DFT results

Formula	Space group	Case	measured	Theory	Remark	Result
cubic In3BP4	#215	-	-	GW (G₀W₀@PBE)	-	calculated band gap 0.8 eV
ZnO	P4/nmm	-	ZnO (P63mc): volume = 11.90 Å³/atom (293 K, diffraction)	rVV10	-	volume 14 Å³ per atom
tetragonal ZrMn4Al8	#139	-	-	PBE	-	calculated band gap 0.0 eV
monoclinic Pt7NiGe2Si6	#6	+1.6% strain along the [100] axis, no transverse cell relaxation	-	LDA	-	density of states within about 0.4 eV of the Fermi level 0.270 states/eV per atom; uniaxial stress, positive in tension 4.688 GPa
monoclinic Co2Pd4Ge2Si	#6	in the Pt2Pd4Ge2Si lattice	-	PBEsol	-	net moment 0.2 μB per atom
Li2MnF6	P42/mnm	-1.6% biaxial strain in the (001) plane	-	PBEsol	-	net moment 0.3 μB per atom
orthorhombic Zr2PtNi	#38	biaxially strained by +1.5% in the (001) plane	-	PBEsol	-	density of states within about 0.2 eV of the Fermi level 0.690 states/eV per atom; mean Fermi velocity 3.297 10⁵ m/s; energy relative to the unstrained cell 5.867 meV/atom; mean in-plane stress, positive in tension 3.303 GPa
tetragonal Mg5Se4Te	#119	-	-	WC	doubtful: it includes the strain energy of another functional's geometry	energy of formation -1.1 eV per atom
Pt2SSe3	-	freestanding sheet, in the Ge2SSe3 lattice	-	HSE03	-	calculated smallest direct gap 1.967 eV
Zn2SeTe	P3m1	-	-	PBEsol	-	hole mass (harmonic mean over directions) 0.204 m_e; shear modulus (Hill average) 25.17 GPa; Young's modulus (Hill average) 65.71 GPa; elastic constant C11 91.23 GPa; elastic constant C12 41.64 GPa
trigonal SbBN2	#164	-	-	LDA	-	energy of formation 0.3 eV per atom
Sn2SiC	R3m	at 2 GPa	-	rVV10	-	volume 21 Å³ per atom